{"formula": "cubic perovskite BaNbO3", "sg": "Pm-3m", "xc": "DFT (LDA)", "remark": "doubtful", "density of states N(E) averaged over approximately EF ± 0.2 eV [states/eV per atom]": 0.243}
{"formula": "fluorite-type CoSi2", "sg": "Fm-3m", "case": "at 15 GPa", "xc": "DFT-PBE", "density of states N(E) averaged over approximately EF ± 0.2 eV [states/eV per atom]": 0.325, "mean magnitude of the group velocity on the Fermi surface [10⁵ m/s]": 7.711}
{"formula": "Ti3PtSi4", "sg": "Pm", "xc": "RPBE", "density of states N(E) averaged over approximately EF ± 0.2 eV [states/eV per atom]": 0.618}
{"formula": "Co", "sg": "Fm-3m", "experiment": "Co (cubic close-packed (fcc), nanocrystalline, Fm-3m): ordered moment 1.8 μB (film, 21.6 nm, for Co, 300 K, SQUID magnetometry)", "xc": "DFT (LDA)", "density of states N(E) averaged over approximately EF ± 0.2 eV [states/eV per atom]": 1.178, "mean magnitude of the group velocity on the Fermi surface [10⁵ m/s]": 3.647, "spin polarization around the Fermi energy [%]": -64.48, "maximum spin magnetic moment on a single atom [μ_B]": 1.586}